Computed values

Crystal  Space group  System  Method  Remark  Result  observed
TiNbCu$_{4}$ intermetallic  F$\bar{4}$3m  +3% biaxial strain in the (001) plane, other dimensions held  SevenNet-0 (machine-learned potential)  -  E(ε) − E(0) 19.79 meV atom⁻¹; average in-plane stress (σ$_{xx}$ + σ$_{yy}$)/2 (tensile > 0) 7.426 GPa  -
Hf$_{3}$ZrC$_{4}$ (hafnium zirconium carbide)  Cmmm  +1.5% uniaxial strain along [100]  PET-MAD-S 1.6 (machine-learned potential)  -  E(ε) − E(0) 3.350 meV atom⁻¹; uniaxial stress σ (positive in tension) 5.643 GPa  -
B1 ZnO  -  -  HSE06  -  calculated lowest direct band-gap energy E$_{dir}$ 3.919 eV  ZnO (P63mc): band gap 3.44 eV (0 K)
W2CoCu  P4/mmm  -  SevenNet-0 (machine-learned potential)  -  formation energy from the elements 0.2 eV/atom  -
SnReS$_{4}$ (tin rhenium sulfide)  P2/m  at 4 GPa  r2SCAN+rVV10  -  calculated bandgap energy 0.0 eV  -
SrBaZr2O6  P4/mmm  -  rigid-ion Morse (force field)  -  cell volume per atom 15 Å³ per atom  -
Pb$_{2}$ZnO$_{3}$ (lead zinc oxide)  P4mm  -  rev-vdW-DF2  -  D$_{calc}$ 8.141 g cm⁻³; mean NN distance 2.187 Å; cell parameter a 4.006 Å; c lattice constant 13.41 Å; ⟨d$_{NN}$⟩ (Pb site, 4-fold coordination) 2.347 Å  -
HfZr2O6  P-3m1  -  r2SCAN  doubtful: it includes the strain energy of another functional's geometry  formation energy from the elements -3.8 eV/atom  -
Cu$_{2}$AlGaO$_{4}$ (copper aluminum gallium oxide)  P$\bar{3}$m1  -  PBEsol  -  D$_{calc}$ 5.745 g cm⁻³; mean NN distance 1.873 Å; cell parameter a 2.907 Å; c lattice constant 11.36 Å; ⟨d$_{NN}$⟩ (Al site, 6-fold coordination) 1.929 Å  -
NbPtTe$_{4}$ (niobium platinum telluride)  P2/m  -  PBE  -  electronic density of states near the Fermi level (within about 0.2 eV) 0.647 states/eV per atom  -
TiWCoAl$_{5}$ intermetallic  P4/mmm  -  PBE  -  electronic density of states near the Fermi level (within about 0.2 eV) 0.712 states/eV per atom; isotropic shear modulus μ (Hill approximation) 68.68 GPa; Young's modulus E in the Hill approximation 177.0 GPa; elastic tensor component C$_{11}$ 190.8 GPa; elastic tensor component C$_{12}$ 151.2 GPa; elastic tensor component C$_{13}$ 84.36 GPa  -
W2MoReTe8  Pm  -  PET-OMat-S (machine-learned potential)  doubtful: it includes the strain energy of another functional's geometry  formation energy from the elements -0.1 eV/atom  -
YSc3Al2N6  C2  +2% biaxial strain in the (001) plane  MACE-MPA-0 (machine-learned potential)  -  E(ε) − E(0) 12.14 meV atom⁻¹; average in-plane stress (σ$_{xx}$ + σ$_{yy}$)/2 (tensile > 0) 8.404 GPa  -
Ni2GeSi  Pmn21  +1% uniaxial strain along [010]  PBEsol  -  cell volume per atom 13 Å³ per atom  -
tetragonal SrHfO$_{3}$  I4/mcm  +2.25% uniaxial strain along [100]  HSE06@PBE  -  calculated lowest direct band-gap energy E$_{dir}$ 5.733 eV  SrHfO3 (Pnma): band gap 6.1 eV (film, spectroscopic ellipsometry)
V$_{2}$AlC MAX phase  -  -  r2SCAN  doubtful: it includes the strain energy of another functional's geometry  formation energy from the elements -0.6 eV/atom  formation enthalpy -188.3 kJ/mol (298 K, from measured equilibrium temperature)
Na2LiTe3  Cmcm  -  PBEsol  -  formation energy from the elements -0.7 eV/atom  -
Bi$_{2}$STe$_{2}$  -  atomically thin sheet  PBE  -  mean NN distance 2.994 Å; vertical distance between the top and bottom atoms 7.301 Å; cell parameter a 4.307 Å; avg. 1NN shell distance (Bi site) 3.039 Å  -
MoTe$_{2}$ (molybdenum telluride)  -  atomically thin sheet, +1.2% uniaxial strain along a shortest lattice vector  Stillinger-Weber (force field)  without LO-TO splitting  highest-frequency Γ mode without LO–TO splitting 331 cm^-1  -
TaNb2BiO10  Amm2  -  HSE06  -  calculated bandgap energy 3.0 eV  -
B2 MgAg  -  at 16 GPa  PBEsol  -  electronic density of states near the Fermi level (within about 0.2 eV) 0.257 states/eV per atom; Fermi-surface average of v$_{F}$ 13.21 10⁵ m/s; melting temperature 1837 K  MgAg (body-centred cubic, Pm-3m) at ambient pressure: melting point 1113 K
KMo2AgC2  P-6m2  +1.5% uniaxial strain along [0001]  PW91  -  calculated bandgap energy 0.0 eV  -
LiHfZr$_{2}$ intermetallic  Pmm2  -1.5% uniaxial strain along [001]  PBEsol  -  cell volume per atom 21 Å³ per atom  -
HfGeSi$_{2}$O$_{8}$  I$\bar{4}$m2  -  MS2  -  hole effective mass m$_{h}$* harmonically averaged over directions 2.000 m₀  -